DFT results

Experiment gives CdO (Fm-3m) a = 4.69 Å (sodium chloride structure, 298 K) and a density of 8.21 g/cm³ (halite type). B1 cadmium oxide was studied in DFT-r2SCAN, where its lattice constant a equals 4.724 Å, its density equals 8.091 g/cm³, its mean distance to the nearest neighbour equals 2.362 Å, its shortest distance from Cd to its first shell of neighbours equals 2.362 Å and its longest distance from Cd to its first shell of neighbours equals 2.362 Å.

Within DFT-r2SCAN, rhombohedral Co₄ZnSi₃ (space group R3) is found to have a lattice constant a of 6.229 Å, a lattice constant c of 7.843 Å, a density of 7.285 g/cm³, a mean distance to the nearest neighbour of 2.281 Å, a shortest distance from Zn to its first shell of neighbours of 2.380 Å and a longest distance from Zn to its first shell of neighbours of 2.730 Å.

Within DFT-HSE06, Ga4AlAs3Sb2 (space group Imm2) is found to have a lattice constant a of 4.152 Å, a lattice constant b of 4.153 Å, a lattice constant c of 29.21 Å, a density of 5.105 g/cm³, a mean distance to the nearest neighbour of 2.526 Å and a shortest distance from Sb to its first shell of neighbours of 2.611 Å.

tetragonal Cd₃Dy (space group I4/mmm) ([110] axis strained uniaxially by +2.4%) was studied in DFT-PBEsol, where its lattice constant a equals 5.057 Å, its lattice constant c equals 6.975 Å, its density equals 9.310 g/cm³, its mean distance to the nearest neighbour equals 3.071 Å, its shortest distance from Dy to its first shell of neighbours equals 3.071 Å and its longest distance from Dy to its first shell of neighbours equals 3.071 Å.

When unstrained SrSnO3 (orthorhombic, Pnma) is measured, the density is 6.56 g/cm³ (powder, X-ray density). tetragonal strontium stannate ([110] axis strained uniaxially by -1.2%) was studied in DFT-HSE06, where its lattice constant a equals 5.647 Å, its lattice constant c equals 8.242 Å, its density equals 6.428 g/cm³, its mean distance to the nearest neighbour equals 2.152 Å, its shortest distance from O to its first shell of neighbours equals 2.029 Å and its longest distance from O to its first shell of neighbours equals 2.061 Å.

In experiments on Xe (P63/mmc), a = 4.34 Å (film, 26 K). In experiments on Xe (fcc, Fm-3m), the density is 3560 kg/m³. Xe (space group P63/mmc) was studied in HSE06+D3, where its lattice constant a equals 4.677 Å, its lattice constant c equals 7.633 Å, its density equals 3.015 g/cm³, its mean distance to the nearest neighbour equals 4.675 Å, its shortest distance from Xe to its first shell of neighbours equals 4.675 Å and its longest distance from Xe to its first shell of neighbours equals 4.677 Å.

Within DFT-r2SCAN, orthorhombic Ag₂Cu₄Al (space group Imm2) is found to have a lattice constant a of 2.787 Å, a lattice constant b of 3.498 Å, a lattice constant c of 19.53 Å, a density of 8.668 g/cm³ and a mean distance to the nearest neighbour of 2.588 Å.

Within r²SCAN+D3(BJ), hexagonal ZnGa₂SiO₆ (space group P6̄m2) (at a pressure of 2 GPa) is found to have a lattice constant a of 3.121 Å, a lattice constant c of 12.04 Å, a density of 5.380 g/cm³, a mean distance to the nearest neighbour of 1.806 Å, a shortest distance from Zn to its first shell of neighbours of 1.802 Å and a longest distance from Zn to its first shell of neighbours of 1.802 Å.